r2SCAN meta-GGA gives TaMoN2 (space group P63/mmc) a DOS within ~0.2 eV of EF of 0.251 states/eV per atom.

optB88-vdW predicts that hafnium tin telluride (HfSnTe4) (space group P-3m1, #164) has a DOS within ~0.2 eV of EF of 0.351 states/eV per atom.

DFT (PBEsol) gives intermetallic LiMg7 (space group P-6m2, #187) a DOS within ~0.2 eV of EF of 0.368 states/eV per atom.

DFT (PBEsol) predicts that intermetallic CaLaSn6 (space group P4/mmm, #123) ((110)-plane biaxial strain: +2%, cell clamped out of plane) has a DOS within ~0.2 eV of EF of 0.497 states/eV per atom, an elastic strain energy of 8.438 meV atom⁻¹ and a ⟨σ∥⟩ (tension positive) of 2.442 GPa.

DFT (PBEsol) predicts that silver copper germanide (Ag5CuGe2) (space group Pmm2, #25) has a DOS within ~0.2 eV of EF of 0.263 states/eV per atom.

DFT (PBEsol) predicts that manganese ruthenium cobalt germanide (MnRu2CoGe2) (space group P3m1, #156) (cell parameters taken from MnFe2CoGe2) has a DOS within ~0.2 eV of EF of 0.417 states/eV per atom, a spin polarisation in the vicinity of the Fermi level of 78.49 % and a largest on-site spin moment of 2.859 μB.

LAK gives zirconium tantalum silicide (ZrTa2Si6) (space group C222, #21) (under biaxial strain of -2.4% in the (010) plane) a DOS within ~0.2 eV of EF of 0.192 states/eV per atom.

RPBE gives intermetallic Fe2CoPd (space group P4/mmm, #123) (under uniaxial strain of +1.6% in the [100] direction, other dimensions fixed) a DOS within ~0.2 eV of EF of 0.628 states/eV per atom, an average Fermi velocity of 3.656 10⁵ m/s, a spin polarisation in the vicinity of the Fermi level of -57.02 %, a largest on-site spin moment of 3.027 μB, an elastic strain energy of 2.046 meV atom⁻¹ and a tension-positive uniaxial stress of 3.243 GPa.

DFT (PBE) predicts that Fe4Co3Pt (space group P4/mmm) (-1% biaxial strain in the (100) plane) has a DOS within ~0.2 eV of EF of 0.962 states/eV per atom, a spin polarisation in the vicinity of the Fermi level of -69.03 %, a largest on-site spin moment of 2.821 μB, an elastic strain energy of 0.741 meV atom⁻¹ and a ⟨σ∥⟩ (tension positive) of -0.994 GPa.

DFT-LDA predicts that cobalt nickel boride (CoNiB) (space group Fmmm, #69) (at p = 4 GPa) has a DOS within ~0.2 eV of EF of 0.800 states/eV per atom, a spin polarisation in the vicinity of the Fermi level of -22.12 % and a largest on-site spin moment of 0.675 μB.

DFT (PBE) predicts that intermetallic AgPd2AuIn2 (space group P3m1, #156) (under biaxial strain of -0.8% in the (11-20) plane) has a DOS within ~0.2 eV of EF of 0.371 states/eV per atom.

AM05 gives copper aluminium ditelluride (CuAlTe2) (space group Amm2, #38) a DOS within ~0.2 eV of EF of 0.229 states/eV per atom and an average Fermi velocity of 8.887 10⁵ m/s.

LAK gives tantalum aluminum carbide (Ta5Al2C3) (space group R-3m, #166) a DOS within ~0.2 eV of EF of 0.179 states/eV per atom.

DFT (PBE) gives cobalt nickel silicide (Co2NiSi6) (space group I4/mmm, #139) (under uniaxial strain of -2% in the [110] direction) a DOS within ~0.2 eV of EF of 0.257 states/eV per atom, an elastic strain energy of 2.293 meV atom⁻¹ and a tension-positive uniaxial stress of -2.732 GPa.

DFT (PBE) predicts that intermetallic Ag2NiSn (space group Pmn2_1, #31) ((010)-plane biaxial strain: -2.4%, cell clamped out of plane) has a DOS within ~0.2 eV of EF of 0.448 states/eV per atom.

r2SCAN meta-GGA gives Ti4MoAl3 (space group Cm) (-2% biaxial strain in the (100) plane) (remark: doubtful: the average over energy may be far from the value at the Fermi level itself, and can even change the other way) a DOS within ~0.2 eV of EF of 0.750 states/eV per atom.

DFT (PBE) gives intermetallic Mg2Ag3In3 (space group P-6m2, #187) a DOS within ~0.2 eV of EF of 0.298 states/eV per atom.

DFT (PBE) gives scandium niobium sulfide (ScNbS4) (space group P-6m2, #187) a DOS within ~0.2 eV of EF of 0.615 states/eV per atom.

DFT-LDA predicts that Ni3PdSi4 (space group Pm) (+2.4% uniaxial strain along [010]) has a DOS within ~0.2 eV of EF of 0.267 states/eV per atom.

DFT-LDA predicts that Sr2FeTaO6 (space group P4/mmm) has a DOS within ~0.2 eV of EF of 0.269 states/eV per atom, a spin polarisation in the vicinity of the Fermi level of -43.01 % and a largest on-site spin moment of 3.112 μB.

r2SCAN meta-GGA predicts that NaCl-type scandium monobismuthide has a DOS within ~0.2 eV of EF of 0.153 states/eV per atom and an average Fermi velocity of 6.305 10⁵ m/s.

vdW-DF-cx predicts that Rh (space group Fm-3m) has a DOS within ~0.2 eV of EF of 1.276 states/eV per atom, an average Fermi velocity of 6.194 10⁵ m/s, a G_VRH of 171.1 GPa, an E_Hill of 429.7 GPa, a second-order elastic constant C11 of 463.0 GPa and a second-order elastic constant C12 of 208.0 GPa. Experimentally, it has a shear modulus of 153 GPa, a Young's modulus of 386 GPa (293 K, 99% purity), a C11 of 412.6 GPa (single crystal, 300 K) and a C12 of 194 GPa (fcc, 300 K).

DFT (PBE) gives intermetallic Fe2RuNi (space group P4/mmm, #123) (cell parameters taken from Fe2CoNi) a DOS within ~0.2 eV of EF of 1.385 states/eV per atom and a largest on-site spin moment of 2.518 μB.

DFT (PBE) predicts that hafnium titanium nitride (HfTi3N2) (space group Amm2, #38) ((010)-plane biaxial strain: +1%, cell clamped out of plane) has a DOS within ~0.2 eV of EF of 0.484 states/eV per atom.